Calculated properties

Experimentally, unstrained CaIn2O4 (orthorhombic, Pnma) has a band gap of 3.88 eV (powder, diffuse reflectance). When cubic CaIn2O4 in No. 227 (-1.2% biaxial strain in the (001) plane) is calculated with HSE06, the theoretical smallest direct gap is 3.578 eV, the energy relative to the unstrained cell is 1.597 meV/atom and the mean in-plane stress, positive in tension is -1.513 GPa.